Computed values

MGGAC gives Fe5PtCoNi3 [P4mm, No. 99] (under biaxial strain of +1.6% in the (001) plane) a density of states within about 0.2 eV of the Fermi energy of 0.644 states/eV per atom, a spin polarisation near the Fermi level of -61.38 % and a largest local spin magnetic moment μ_spin of 3.089 μB.

Experiment gives LaTaN2O (alloy, Imma) a band gap of 2.0 eV (optical measurement). HSEsol predicts that LaTaN2O [Fmmm, No. 69] (C2/m starting geometry) has a calculated direct gap Eg,dir of 1.589 eV and a median photon energy of the optical transitions of 5.335 eV.

GAM predicts that Cs2SiH6 [Fm-3m, No. 225] (+2% [001] uniaxial strain) has a ΔE vs. the undeformed cell of 0.375 meV/atom and a uniaxial stress σ (positive in tension) of 0.413 GPa.

PBEsol gives InAl4BAs6 [P3m1, No. 156] a lowest optical-branch frequency at the BZ center (negative for an imaginary mode) of 35.68 cm-1.

HSE06 gives PbMgS2 [I-42d, No. 122] a calculated band gap of 1.82 eV.

WC predicts that Ag5Au2 [C2/m, No. 12] (under biaxial strain of -1% in the (100) plane) has a density of states within about 0.2 eV of the Fermi energy of 0.267 states/eV per atom.

PET-OMat-S (machine-learned potential) gives NbW5Mo2 [P4/mmm, No. 123] a compression modulus of 268 GPa.

PET-OMAD-S (machine-learned potential) predicts that platinum triiodide (PtI3) [P321, No. 150] has an atomic volume of 33.4 Å³/atom.

HSE06 predicts that AuSbAs [P213] (at 1 GPa) has an atomic volume of 22.3 Å³/atom.

SCAN gives ZrTiMoN3 [I4mm] a density of states within about 0.2 eV of the Fermi energy of 0.461 states/eV per atom.

PET-OMAD-S (machine-learned potential) gives ScPt2Au [P4/mmm, No. 123] a c44 of 99.03 GPa, a VRH Poisson's ratio of 0.304, a speed of sound (longitudinal, polycrystalline) of 4.240 km/s, a polycrystalline transverse sound velocity of 2.250 km/s and a Debye temperature ΘD from the average sound velocity of 297.1 K.

HSE06 gives InGa5Al2As8 [C2] an atomic volume of 23.6 Å³/atom.

PBEsol+D3(BJ) gives NaBrF6 [R-3m] a calculated band gap of 3.64 eV.

r2SCAN predicts that Sc8SnGe3N2 [Amm2, No. 38] has a ΔHf of -1.21 eV per atom.

G0W0+BSE gives ZrGa2F8 [C2/m, No. 12] (in the TiGa2F8 lattice) a lowest direct exciton binding energy of 1.611 eV, a spectral position of the lowest-energy bright exciton of 5.664 eV and a BSE refractive index at 589 nm of 1.571.

r2SCAN+rVV10 gives Sc6RuSe2 [P-62m, No. 189] (under 3 GPa pressure) a density of states within about 0.2 eV of the Fermi energy of 0.884 states/eV per atom.

HSEsol gives BaRu3Cu2 [P6/mmm, No. 191] a c33 of 247.9 GPa, a c44 of 59.85 GPa, a VRH Poisson's ratio of 0.389, a speed of sound (longitudinal, polycrystalline) of 4.633 km/s, a polycrystalline transverse sound velocity of 1.972 km/s and a Debye temperature ΘD from the average sound velocity of 259.9 K.

PBEsol gives Cu2CdGeTe4 [I-4, No. 82] (-4.5% biaxial strain parallel to (001), zero out-of-plane strain) a ΔE vs. the undeformed cell of 49.13 meV/atom and an avg. in-plane stress (+ = tension) of -6.602 GPa.

LAK predicts that RhPt3 [Pm-3m] (-1.2% biaxial strain in the (001) plane) has a density of states within about 0.2 eV of the Fermi energy of 1.794 states/eV per atom, a mean magnitude of the group velocity on the Fermi surface of 3.368 10⁵ m/s, a ΔE vs. the undeformed cell of 3.454 meV/atom and an avg. in-plane stress (+ = tension) of -3.240 GPa.

HSE12s+SOC predicts that Rh5Al3 [Cmmm, No. 65] has a calculated band gap of 0.00 eV.

r2SCAN gives KUCuS3 [Cmcm, No. 63] a net magnetic moment μ of 0.33 μB per atom.

SevenNet-l3i5 (machine-learned potential) predicts that Ba2TcSe4 [I4/mmm, No. 139] (remark: doubtful: it relaxed to a cell whose proportions differ from the given one's by over 8%) has an atomic volume of 29.5 Å³/atom.

LDA gives La2Au6In [Fm-3m, No. 225] (remark: doubtful) a density of states within about 0.2 eV of the Fermi energy of 0.547 states/eV per atom.

HSE06+D3(BJ) predicts that ordered GeS1.25Te0.75 [P3m1, No. 156] has a density of states within about 0.4 eV of the Fermi energy of 0.312 states/eV per atom.